DFT results

At the GFN1-xTB (tight binding) level, ordered Ga0.75Al0.25P (R3m) shows a mean atomic volume of 22.2 Å³ per atom.

At the GLLB-SC level, ordered Ge1.5Si1.5N4 (R-3m) shows a harmonic average of the effective mass of holes over crystal directions of 0.810 m₀.

According to TPSS, CdSnO3 (C2/m) (ε_[010] = -1.2%, uniaxial) has a conduction-band effective mass of 0.20 m₀.

According to DFT (LDA), Ba3S2Se (P-6m2) has an ε_∞ (isotropic average) of 5.288, an isotropically averaged refractive index n(λ → ∞) of 2.300 and an optical anisotropy Δn (n_e − n_o) of 0.076.

According to DFT-PBEsol, LiInSnO4 (Pmc21) (remark: doubtful: it includes the strain energy of another functional's geometry) has a formation enthalpy of -1.78 eV per atom.

According to DFT (LDA), 2H-Si0.5Ge0.5 (biaxially strained by +2% in the (0001) plane) (remark: without LO-TO splitting) has a highest phonon wavenumber at q = 0 (without LO–TO splitting) of 400 cm-1. Experiment gives Si0.5Ge0.5 (diamond-type random alloy, Fd-3m) a highest zone-centre phonon of 490 cm⁻¹ (film, 300 K, Raman scattering).

According to DFT-PBEsol, rock-salt YAs has a density of states within about 0.2 eV of the Fermi energy of 0.118 states/eV per atom.

According to PW91, GeSb2S4 (I-4m2) has a formation enthalpy of -0.26 eV per atom.

According to DFT-PBEsol, ScAlO3 (R3c) has a computed smallest valence-to-conduction band gap at the same k-point of 4.861 eV.

At the DFT-HSE06 level, CdHgTe2 (P-4m2) shows a computed smallest valence-to-conduction band gap at the same k-point of 0.571 eV.

At the DFT (LDA) level, Ta3NbO10 (Pm) (+3.6% biaxial strain in the (001) plane, other dimensions held) (remark: doubtful) shows a harmonic average of the effective mass of holes over crystal directions of 5.262 m₀.

According to GW (G₀W₀@PBE), wurtzite AlN (P63mc) has a computed band gap of 5.64 eV. Experimentally, it has a band gap of 6.0 eV (direct).

According to DFT-PBEsol, CuPt-ordered In0.5Ga0.5Sb has a mean atomic volume of 31.4 Å³ per atom.

At the r2SCAN+rVV10 level, Be12V (I4/mmm) (remark: doubtful: it includes the strain energy of another functional's geometry) shows a formation enthalpy of -0.11 eV per atom.

At the BLYP+D3(BJ) level, KLaSiS4 (P21/m) shows a conduction-band effective mass of 1.94 m₀.

According to CHGNet 0.3.0 (machine-learned potential), Cu3In2AlO6 (C2/m) (ε_[100] = +1%, uniaxial) has a ΔE vs. the undeformed cell of 0.699 meV/atom and an applied uniaxial stress (σ > 0 for tension) of 1.747 GPa.

According to DFT-PBE, HfNbO4 (Pmn21) (at 2 GPa) has a mean atomic volume of 12.3 Å³ per atom.

According to DFT (LDA), MgMnS2 (P-4m2) has a largest local spin magnetic moment μ_spin of 4.343 μB.

According to DFT-PBEsol, Hf2TiSiO8 (I-4m2) (remark: without LO-TO splitting) has a highest phonon wavenumber at q = 0 (without LO–TO splitting) of 962 cm-1.

According to revPBE, InBAs2 (P3m1) has a computed band gap of 0.00 eV.

At the DFT-PBEsol level, Sc2InN3 (P-3m1) (+3.6% shear strain between [0001] and [1-100]) shows a conduction-band effective mass of 0.34 m₀.

According to AM05, Sn6C5Ge (P3m1) (pressurized to 4.5 GPa) has a density of states within about 0.4 eV of the Fermi energy of 0.183 states/eV per atom.

According to r2SCAN+D4, hydrophilite (CaCl2) has a lowest optical phonon frequency at Γ (imaginary shown as negative) of 54.30 cm-1, an ε_∞ (isotropic average) of 2.693 and an isotropically averaged refractive index n(λ → ∞) of 1.641. Experiment gives CaCl2 (Pnnm) a refractive index of 1.52 (at 589 nm, 298 K).

According to PET-OMat-S (machine-learned potential), Mg2PdAg (P4/mmm) (+3.6% biaxial strain in the (110) plane, other dimensions held) has a ΔE vs. the undeformed cell of 21.14 meV/atom and a ⟨σ_∥⟩ (tension positive) of 4.926 GPa.